Within DFT (PBEsol), orthorhombic Hg1 Se2 Te2 Zn3 [Pmm2] (ε = +1.5% along [100], all other strain components zero) (remark: without LO-TO splitting) is found to have a highest zone-center phonon frequency of 205 cm⁻¹.
Within PBE+D4, trigonal Cd1 O2 Zn1 [P3m1] (remark: without LO-TO splitting) is found to have a highest zone-center phonon frequency of 527 cm⁻¹.
Within DFT (PBE), tetragonal In1 N3 Sc2 [I4/mmm] (remark: without LO-TO splitting) is found to have a highest zone-center phonon frequency of 559 cm⁻¹.
Within PET-MAD-S 1.6 (machine-learned potential), Cd2Au [I4/mcm] (remark: without LO-TO splitting) is found to have a highest zone-center phonon frequency of 194 cm⁻¹.
Within SevenNet-0 (machine-learned potential), tetragonal Bi1 Ge2 Li1 O6 [P4/mmm] (remark: without LO-TO splitting) is found to have a highest zone-center phonon frequency of 818 cm⁻¹.
orthorhombic In1 N6 Sc5 [Cmmm] was studied in MACE-MPA-0 (machine-learned potential) (remark: without LO-TO splitting), where its highest zone-center phonon frequency equals 569 cm⁻¹.
monoclinic Co6 Fe1 Ni1 [Pm] was studied in PET-OMat-S (machine-learned potential) (remark: without LO-TO splitting), where its highest zone-center phonon frequency equals 277 cm⁻¹.
Within MACE-MPA-0 (machine-learned potential), tetragonal Hf1 O6 Ru1 Sr2 [I4/m] (remark: without LO-TO splitting) is found to have a highest zone-center phonon frequency of 730 cm⁻¹.
trigonal Ge1 Si2 [P3̄m1] was studied in DFT (PBE) (remark: without LO-TO splitting), where its highest zone-center phonon frequency equals 480 cm⁻¹.
Within DFT (PBEsol), cubic B6 Ce1 [Pm3̄m] (remark: without LO-TO splitting) is found to have a highest zone-center phonon frequency of 1336 cm⁻¹. Experimentally, it has a highest zone-centre phonon of 1271 cm⁻¹ (single crystal, 300 K, Raman scattering).
tetragonal Ag2 Ge1 Hg1 S4 [I4̄] was studied in PET-MAD-S 1.6 (machine-learned potential) (remark: without LO-TO splitting), where its highest zone-center phonon frequency equals 349 cm⁻¹.
hexagonal NiS (+1.2% biaxial strain parallel to (0001)) was studied in DFT (PBE) (remark: without LO-TO splitting), where its highest zone-center phonon frequency equals 269 cm⁻¹. In the lab, unstrained NiS (R3m) shows a highest zone-centre phonon of 370 cm⁻¹ (Raman).
Within SevenNet-l3i5+D3(BJ) (machine-learned potential), orthorhombic Ge1 O7 Sc2 Zr1 [Cmc2₁] (remark: without LO-TO splitting) is found to have a highest zone-center phonon frequency of 784 cm⁻¹.
A 2D sheet of Hf1 Se1 Te1 (biaxially strained in plane by +1.5%) was studied in DFT (PBEsol) (remark: without LO-TO splitting), where its highest zone-center phonon frequency equals 204 cm⁻¹.
Within EAM (force field), tetragonal Fe9 Pd2 Pt1 [P4/mmm] (remark: without LO-TO splitting) is found to have a highest zone-center phonon frequency of 254 cm⁻¹.
cubic Hf1 Zn1 [Pm3̄m] was studied in DFT (r2SCAN) (remark: without LO-TO splitting), where its highest zone-center phonon frequency equals 167 cm⁻¹.